Calculated properties

With vdW-DF, we obtain for cadmium metasilicate in C2/m, No. 12 (on the lattice of HgSiO3) a calculated E_gap of 1.98 eV. Measurements on unstrained CdSiO3 (P21/c) find a band gap of 5.1 eV (powder, 10 K, synchrotron UV-VUV luminescence excitation edge).
With HSE06@PBE, we obtain for alpha-cristobalite gallium phosphate a calculated E_gap of 6.27 eV. In the lab, GaPO4 (P3121) shows a band gap of 7.1 eV.
With AM05, we obtain for MgLi2P in Pnma a calculated E_gap of 0.00 eV.
With LDA, we obtain for Hf3GeO8 in Pm-3m, No. 221 (on the lattice of Hf3ZrO8) a calculated E_gap of 0.00 eV.